Simulation summary

| Formula | Symmetry | Case | Theory | Remark | Result | experimental value |
|---|---|---|---|---|---|---|
| Ga<sub>4</sub>CO<sub>4</sub> | I-4 | - | SevenNet-l3i5+D3(BJ) (machine-learned potential) | - | energy of formation -1.32 eV per atom | - |
| delta-hafnium mononitride | - | shear strain of +3.6% between the [001] and [110] directions | r2SCAN meta-GGA | without LO-TO splitting | top optical phonon 495 cm⁻¹ | - |
| ordered Sr<sub>0.5</sub>Ca<sub>0.5</sub>O | I4<sub>1</sub>/amd | -3% strain applied along the [110] axis | r2SCAN meta-GGA | - | computed smallest direct gap 3.914 eV | - |
| Hf3Te2 | I4/mmm | +4.5% uniaxial strain along [100] | r²SCAN+D3(BJ) | - | density of states within about 0.2 eV of the Fermi level 0.428 states/eV per atom; energy relative to the unstrained cell 15.47 meV/atom; uniaxial stress, positive in tension 4.811 GPa | - |
| KPN₂ | No. 227 | - | vdW-DF-cx | - | volume 13.3 Å³ per atom | - |
| Mg<sub>3</sub>SnS<sub>4</sub> | P4/mmm | shear strain of +1.8% between the [100] and [001] directions | DFT (PBEsol) | - | computed band gap 0.00 eV | - |
| BN | Fmm2 | - | vdW-DF3-opt2 | - | volume 8.9 Å³ per atom | BN (F-43m): volume = 5.91 Å³/atom (diffraction) |
| BeAg₂IBr₃ | No. 8 | - | DFT (PBEsol) | doubtful | hole mass (harmonic mean over directions) 0.743 m_e | - |
| Sr3Y2O6 | I4/mmm | - | r²SCAN+D3(BJ)-ATM | - | hole mass (harmonic mean over directions) 1.429 m_e | - |
| ordered Hf<sub>0.75</sub>Zr<sub>0.25</sub>TaN | I4mm | - | optB86b-vdW | - | density of states within about 0.4 eV of the Fermi level 0.456 states/eV per atom | - |
| TaNbAg | P4/nmm | - | DFT (PBEsol) | - | lowest optical phonon at the zone centre (negative if imaginary) 73.76 cm⁻¹; resistivity from phonons at 300 K (in the basal plane) 19.84 μΩ cm; resistivity from phonons at 300 K (along c) 20.02 μΩ cm; electron-phonon coupling constant λ 0.442; electrons' mean free path at 300 K 6.671 nm | - |
| aluminium niobate (AlNbO<sub>4</sub>) | Pnc2 | - | HSE06 hybrid DFT | - | computed band gap 4.65 eV | - |
| ordered Ba<sub>0.5</sub>Sr<sub>0.5</sub>WO<sub>4</sub> | I-4m2 | - | LDA+U | - | static permittivity 6.9 | - |
| CaLaSi<sub>2</sub> | Pmc2<sub>1</sub> | - | HSE06 hybrid DFT | doubtful: the k-mesh, or the interpolation on it, may be too coarse | density of states within about 0.2 eV of the Fermi level 0.534 states/eV per atom | - |
| HfNbMo2 | Pm | - | DFT (PBEsol) | - | density of states within about 0.2 eV of the Fermi level 0.956 states/eV per atom; mean Fermi velocity 4.551 10⁵ m/s; shear modulus (Hill average) 65.73 GPa; Young's modulus (Hill average) 177.2 GPa; Drude plasma energy (mean over directions) 6.692 eV; resistivity times mean free path, ρλ (mean over directions) 6.599 10⁻¹⁶ Ω m² | - |
| Mg2H2O3 | P-3m1 | -3% uniaxial strain along [11-20] | DD-r²SCANH | - | computed band gap 8.13 eV | - |
| Ti2Zn2NiCuAl2 | P-4m2 | - | DFT (PBEsol) | - | elastic constant C33 174.1 GPa; elastic constant C44 90.69 GPa; Poisson's ratio (Hill average) 0.327; longitudinal speed of sound in a polycrystal 5.873 km/s; transverse speed of sound in a polycrystal 2.976 km/s; elastic Debye temperature 416.3 K | - |
| ZrCoCuZn | F-43m | - | DFT-LDA | - | net moment 0.00 μB per atom | - |
| antifluorite lithia | - | shear strain of +6.75% between the [001] and [110] directions | DFT (PBEsol) | - | energy relative to the unstrained cell 6.667 meV/atom; shear stress 3.934 GPa | - |
| cubic inverse perovskite Sr<sub>3</sub>GeO | - | - | SevenNet-0 (machine-learned potential) | without LO-TO splitting | top optical phonon 259 cm⁻¹ | - |
| antiperovskite Ca3SnO | Pm-3m | -1.5% uniaxial strain along [111] | rev-vdW-DF2 | doubtful | lowest optical phonon at the zone centre (negative if imaginary) 114.8 cm⁻¹ | - |
| Pb<sub>3</sub>SnSe<sub>4</sub> | R-3m | (0001) in-plane biaxial strain of -3% | CHGNet 0.3.0 (machine-learned potential) | - | volume 29.1 Å³ per atom | - |
| stannite Cu2HgSiTe4 | I-42m | +1.6% uniaxial strain along [100], other dimensions held | r2SCAN meta-GGA | without LO-TO splitting | top optical phonon 342 cm⁻¹ | - |
| LaPt<sub>4</sub>Zn | F-43m | - | N12 | - | volume 18.1 Å³ per atom | - |
| Hf<sub>3</sub>RuCN<sub>3</sub> | Pm-3m | - | r2SCAN meta-GGA | - | density 12.50 g/cm³; mean distance to the nearest neighbour 2.255 Å; lattice constant a 4.510 Å; mean distance from the Ru site to its 6 nearest neighbours 2.255 Å | - |
| germania (GeO<sub>2</sub>) | I-42d | - | r²SCAN+D3(BJ) | - | mean electronic relative permittivity 2.654; long-wavelength refractive index (mean over directions) 1.629; birefringence (extraordinary less ordinary index) 0.011 | GeO2 (P42/mnm): electronic permittivity = 4.4 (along c); GeO2 (amorphous): refractive index = 1.6; GeO2 (hexagonal, P3121): size of the birefringence = 0.04 |
| 3R-YCuO<sub>2</sub> | - | - | DFT (PBEsol) | - | computed band gap 2.62 eV | YCuO2 (phase not stated): optical gap = 3.5 eV |
| Be<sub>2</sub>Zn<sub>3</sub>Se<sub>4</sub>Te | R3m | - | DFT (PBEsol) | - | volume 21.2 Å³ per atom | - |
| Ta<sub>3</sub>W<sub>2</sub>Mo | Cmmm | - | r2SCAN meta-GGA | - | density 16.61 g/cm³; mean distance to the nearest neighbour 2.738 Å; lattice constant a 3.219 Å; lattice constant b 13.70 Å; lattice constant c 4.561 Å; mean distance from W to its 8 nearest neighbours 2.782 Å | - |
| Sr<sub>2</sub>Sn | Fm-3m | under an applied pressure of 8 GPa | r2SCAN meta-GGA | - | lattice constant a 7.495 Å; density 4.637 g/cm³; mean distance to the nearest neighbour 3.245 Å; shortest distance from Sr to its first shell of neighbours 3.245 Å; longest distance from Sr to its first shell of neighbours 3.245 Å; change in volume -18.10 % | Sr2Sn (NiSiTi type, Pnma) at ambient pressure: density = 4.29 g/cm³ (X-ray diffraction) |
| SrPbHf<sub>2</sub>O<sub>6</sub> | Imm2 | - | DFT (PBEsol) | - | mean electron mass 0.47 electron masses | - |
| BaSn2S3 | I4/mmm | - | r2SCAN meta-GGA | - | computed smallest direct gap 0.598 eV | - |